Simulation summary

According to PBE, SnCdSTe in No. 123 (pressurized to 4 GPa) has a density of electronic states g(E) within roughly 0.2 eV on either side of the Fermi level of 0.176 states/eV per atom and a mean magnitude of the group velocity on the Fermi surface of 7.365 10⁵ m/s. According to MACE-MPA-0 (machine-learned potential), InLi₂Tm in No. 225 (cell parameters taken from TmAu₂In) has a bulk elastic modulus of 37 GPa. According to GFN1-xTB (tight binding), TiO2 in Fd-3m (-2.4% uniaxial strain along [001]) has a volume of 21 Å3/atom. In the lab, unstrained TiO2 (P42/mnm) shows a volume of 10.38 Å³/atom (diffraction). At the PBEsol level, ordered Ta₁.₅Nb₀.₅O₅ in No. 38 (ε_[100] = +0.5%, uniaxial) shows a volume of 17 Å3/atom. At the PBE level, a 2D sheet of ordered HfSe₁.₅S₀.₅ (uniaxially strained by +1.6% along a shortest lattice vector, transverse dimensions unchanged) shows a direction-averaged hole mass m_h (harmonic mean) of 0.205 m0, an energy relative to the unstrained structure of 2.183 meV/atom and a uniaxial membrane stress (negative in compression) of 1.114 N/m. At the PBEsol level, Ti₂AgNaRb₂O₆ in No. 5 (sheared by +2.25% between the [001] and [010] axes) (remark: doubtful) shows a direction-averaged hole mass m_h (harmonic mean) of 3.900 m0. At the PBE+D3(BJ) level, cubic perovskite MgAgF₃ shows a Poisson's ratio (Voigt–Reuss–Hill average) of 0.296, a polycrystalline longitudinal sound velocity of 5.194 km/s, a polycrystalline shear wave velocity of 2.795 km/s and a Θ_D (elastic) of 403.2 K. According to PBE+U, Sn₃FeO₂F₁₀ in No. 12 has a cell parameter a of 8.988 Å, a cell length b of 6.655 Å, a length of lattice vector c of 7.969 Å and a conventional unit-cell parameter β of 114.7 °. According to MEAM (force field), AlN in F-43m has an isotropic shear modulus μ (Hill approximation) of 66.92 GPa, a Young's modulus (Voigt–Reuss–Hill average) of 183.6 GPa, an elastic stiffness c11 of 288.9 GPa, an elastic stiffness c12 of 213.4 GPa, an elastic stiffness c44 of 98.17 GPa and a Poisson's ratio (Voigt–Reuss–Hill average) of 0.372. When AlN (P63mc) is measured, the shear modulus is 131 GPa, the Young's modulus is 345 GPa (298 K) and the Poisson's ratio is 0.24 (ceramic, 298 K, hot-pressed). At the LDA level, TiZr₂HfN₄ in No. 8 shows a density of electronic states g(E) within roughly 0.4 eV on either side of the Fermi level of 0.305 states/eV per atom. According to revPBE, NbAgK₂S₄ in No. 70 has a direction-averaged hole mass m_h (harmonic mean) of 1.657 m0. At the PBEsol level, a sheet of CrMoO6 (-0.5% biaxial strain in its plane) shows an electron effective mass m* of 0.92 m0. According to GW (G₀W₀@PBE), Mo₂S₂SeTe in No. 156 ((0001)-plane biaxial strain: -3%, cell clamped out of plane) has a calculated lowest direct bandgap of 1.478 eV. According to PBEsol, ilmenite-type LiAsO₃ in No. 148 has an electron effective mass m* of 0.53 m0. According to optB86b-vdW, WVS₄ in No. 8 has a density of electronic states g(E) within roughly 0.2 eV on either side of the Fermi level of 0.483 states/eV per atom. At the r2SCAN level, Mo₂Hf₂CN₃ in No. 166 shows a density of electronic states g(E) within roughly 0.2 eV on either side of the Fermi level of 0.436 states/eV per atom. According to PBEsol, zinc-blende BeSe in F-43m (-2.4% uniaxial strain along [111]) has a static dielectric constant of 8. At the PBEsol level, MnFe2 in P-3m1 (-1.5% biaxial strain in the (10-10) plane) shows a density of electronic states g(E) within roughly 0.2 eV on either side of the Fermi level of 1.261 states/eV per atom, a mean magnitude of the group velocity on the Fermi surface of 2.721 10⁵ m/s, a spin polarisation in the vicinity of the Fermi level of 50.20 % and a highest spin moment of any atom of 2.045 μB. At the PBE+D3(BJ) level, SnPtS2Se2 in Pm (at 4 GPa) shows a longest S bond length in the first coordination shell of 2.593 Å and a relative volume change of -7.908 %. At the PBE level, HfHgCu₂S₄ in No. 121 shows a Θ_D (elastic) of 199.0 K. At the PBEsol level, PdPtSe₄ in No. 14 (-1% isotropic strain within the (010) plane) shows an energy relative to the unstrained structure of 1.573 meV/atom and a mean in-plane normal stress in the tension-positive convention of -1.123 GPa. At the PBE0@PBE level, a sheet of AuBr (-1% biaxial strain in its plane) shows a calculated VBM–CBM gap of 3.8 eV. At the r2SCAN level, SnSi₅C₆ in No. 8 (-3.6% isotropic strain within the (001) plane) shows a cell parameter a of 11.34 Å, a cell length b of 3.036 Å, a length of lattice vector c of 7.646 Å, a volumetric mass density of 4.332 g/cm³, an average nearest-neighbor distance of 1.870 Å and a shortest bond length from Sn to its first coordination sphere of 2.038 Å. According to PBEsol, Ni₉Pt₂Fe in No. 123 has a net magnetization of 0.8 μB/atom.